Calculations on Cs2RbFeF6 (cesium rubidium iron fluoride) (space group I4/m, no. 87) (spins antiparallel between neighbouring (110) planes) with HSE06 yield a calculated band gap of 5.11 eV.
Calculations on NaAc2OsSe6 (sodium actinium osmium selenide) (space group Fm-3m, no. 225) with r2SCAN yield a density of 7.416 g/cm³, a mean distance to the nearest neighbour of 2.680 Å, a lattice constant a of 10.07 Å and a mean distance from the Os site to its 6 nearest neighbours of 2.439 Å.
Calculations on FeCoGa intermetallic (space group P6_3/mmc, no. 194) with MACE-MPA-0 (machine-learned potential) yield a volume of 12.2 Å³/atom.
With r2SCAN, we obtain for RbHg2AlTe4 (rubidium mercury aluminum telluride) (space group I222, no. 23) a mean electron mass of 0.24 m_e.
Calculations on Cs4BiAsO5 (space group Cm, no. 8) with PBEsol yield a volume of 26.0 Å³/atom.
Calculations on Cs2YInI6 (cesium yttrium indium iodide) (space group P4/mmm, no. 123) with HSE06 yield a density of states within about 0.2 eV of the Fermi level of 0.059 states/eV per atom.
Calculations on CH7P7O4 (space group Pc, no. 7) with HSE06+D3 yield a calculated band gap of 1.94 eV.
Calculations on ordered Mg0.2Cd0.8O (space group I4/m, no. 87) with MACE-MPA-0 (machine-learned potential) yield an elastic constant C44 of 52.62 GPa, a Poisson's ratio (Hill average) of 0.327, a longitudinal speed of sound in a polycrystal of 5.153 km/s, a transverse speed of sound in a polycrystal of 2.614 km/s and an elastic Debye temperature of 372.4 K.
With SevenNet-0 (machine-learned potential), we obtain for TcCuF6 (space group R-3) (+1.5% biaxial strain in the (0001) plane) an energy relative to the unstrained cell of 0.345 meV/atom and a mean in-plane stress, positive in tension of 0.254 GPa.
Calculations on CsCl-type CoSi with rSCAN yield a mean Fermi velocity of 2.597 10⁵ m/s, a spin polarisation near the Fermi level of -65.01 % and a largest spin moment on one atom of 0.935 μB.
With r²SCAN+D3(BJ)-ATM, we obtain for Sc2CuAl3 intermetallic (space group P3m1, no. 156) (lattice parameters set to Sc2CuGa3 values) a calculated band gap of 0.00 eV.
With r2SCAN, we obtain for Ag5Al4 intermetallic (space group P-1, no. 2) (under uniaxial strain of +0.75% in the [001] direction) a volume of 16.4 Å³/atom.
Calculations on BTe (space group Fmm2, no. 42) (strained +2.25% in shear between [010] and [100]) with HSE06 (remark: doubtful: the k-points may have missed a band edge, or a crossing of bands) yield a calculated smallest direct gap of 3.191 eV.
Calculations on Ta2Au intermetallic (space group C2/m, no. 12) with PET-OMat-S (machine-learned potential) yield an energy of formation of -0.03 eV/atom.
Calculations on C14H8N2Se3 (space group Pca21) (at 4 GPa) with HSE06+D3 yield a volume of 10.3 Å³/atom. Measurements on C14H8N2Se3 (Pca21) at ambient pressure find a volume of 12.67 Å³/atom (296 K, diffraction).
Calculations on LiH3O2 (space group C2/m) with rev-vdW-DF2 (remark: doubtful) yield a hole mass (harmonic mean over directions) of 3.378 m_e.
Calculations on Rb2MnFeC6N6 (space group Fm-3m) with PBEsol yield a volume of 15.1 Å³/atom.
With PBEsol, we obtain for NiAg8In5 (space group Amm2) (-0.5% biaxial strain in the (001) plane) a density of states within about 0.4 eV of the Fermi level of 0.333 states/eV per atom, an energy relative to the unstrained cell of 0.342 meV/atom and a mean in-plane stress, positive in tension of -0.699 GPa.
With OFR2, we obtain for Co3CuAl4 (space group P4/mmm) (+1.2% uniaxial strain along [100]) a density of states within about 0.2 eV of the Fermi level of 0.403 states/eV per atom.
Calculations on Nb4GaO8 (space group F-43m) with r2SCAN yield a density of 6.104 g/cm³, a mean distance to the nearest neighbour of 1.989 Å, a lattice constant a of 8.525 Å and a mean distance from the O site to its first shell of neighbours of 2.010 Å.
Calculations on CsCuBr3 (cesium copper bromide) (space group I4/mmm, no. 139) with r2SCAN yield an energy of formation of -1.22 eV/atom.
Calculations on VAg3 intermetallic (space group Pm-3m, no. 221) with TM yield an energy of formation of 0.35 eV/atom.
Calculations on Mg2AuAlTe4 (magnesium gold aluminum telluride) (space group I-42m, no. 121) with r2SCAN yield a mean electron mass of 0.15 m_e.
With OFR2, we obtain for FeBi2 intermetallic (space group I4/mcm, no. 140) (ferromagnetic alignment) a density of states within about 0.4 eV of the Fermi level of 0.774 states/eV per atom, a spin polarisation near the Fermi level of -54.43 % and a largest spin moment on one atom of 2.553 μB.